{"formula": "La4Ti3O12", "sg": "R-3, No. 148", "xc": "DD-RSH-CAM", "calculated band gap [eV]": 5.55, "experimental value": "band gap = 3.95 eV (powder, diffuse reflectance onset)"}
{"formula": "CaAg2Ge2", "sg": "I4/mmm", "case": "+4.5% biaxial strain in the (001) plane", "xc": "HSE03", "calculated band gap [eV]": 0.00}
{"formula": "C10H16N2Se2", "sg": "P-1", "case": "at 1 GPa", "xc": "r²SCAN+D3(BJ)", "calculated band gap [eV]": 2.79}
{"formula": "AuCu2GaS4", "sg": "I-42m, No. 121", "case": "under biaxial strain of +2% in the (001) plane", "xc": "HSE06", "calculated band gap [eV]": 0.00}
{"formula": "BaSnBi2", "sg": "Cmcm", "case": "+3% biaxial strain in the (100) plane", "xc": "HSE06", "calculated band gap [eV]": 0.00}
{"formula": "Co3Cu2Pd2Ni", "sg": "P-4m2, No. 115", "xc": "PBEsol", "calculated band gap [eV]": 0.00}
{"formula": "Ag2HgSnS3Se", "sg": "P1, No. 1", "xc": "PBEsol", "calculated band gap [eV]": 0.00}
{"formula": "HfSnPt2S8", "sg": "P2/m, No. 10", "xc": "HISS+SOC", "calculated band gap [eV]": 0.83}